Simulation summary

| compound | symmetry | system | lab value | theory | remark | result |
|---|---|---|---|---|---|---|
| Pt3IrSi4 | Cm | -0.5% uniaxial strain along [001] | - | r2SCAN meta-GGA | - | longest distance from Pt to its first shell of neighbours 2.950 Å; mean transverse strain 0.161 % |
| half-Heusler TiNiGe | F-43m | - | - | PW91 | - | theoretical smallest direct gap 1.381 eV |
| sodium metaphosphate (NaPO3) | #167 | - | - | MACE-MPA-0+D3(BJ) (machine-learned potential) | without LO-TO splitting | highest zone-center phonon 873 cm⁻¹ |
| AuCuIn2Sn6 | C2 | - | - | PET-OMat-S (machine-learned potential) | - | volume 25.3 Å³ per atom |
| Pb3ZrTi2O9 | Pm | - | - | GGA-PBE | - | formation energy -2.38 eV per atom |
| lutetium scandium aluminum oxide LuScAl2O6 | #123 | - | - | SevenNet-0 (machine-learned potential) | - | formation energy -3.03 eV per atom |
| InGa2N3 | I-4m2 | +2% uniaxial strain along [001] | - | PBE+D3(BJ) | - | hole mass (harmonic mean over directions) 0.169 m_e; energy relative to the unstrained cell 2.336 meV/atom; uniaxial stress, positive in tension 2.824 GPa |
| rubidium potassium zinc fluoride RbKZn2F6 | #123 | - | - | SevenNet-l3i5 (machine-learned potential) | - | formation energy -2.59 eV per atom |
| copper indium aluminum oxide CuIn2Al3O8 | #8 | - | - | r2SCAN meta-GGA | doubtful: it includes the strain energy of another functional's geometry | formation energy -2.36 eV per atom |
| LiHgP | F-43m | +3% biaxial strain in the (111) plane | - | GGA-PBE | - | energy relative to the unstrained cell 11.11 meV/atom; mean in-plane stress, positive in tension 2.911 GPa |
| TlInSe2 | I4/mcm | - | C44 11.88 GPa (single crystal, ultrasonic pulse-echo overlap) | PET-OMat-S (machine-learned potential) | - | elastic constant C44 6.06 GPa; Poisson's ratio (Hill average) 0.320; longitudinal speed of sound in a polycrystal 2.261 km/s; transverse speed of sound in a polycrystal 1.164 km/s; elastic Debye temperature 125.1 K |
| cesium barium bromide CsBa2Br5 | #140 | - | - | GGA-PBE | - | electron effective mass 0.82 electron masses |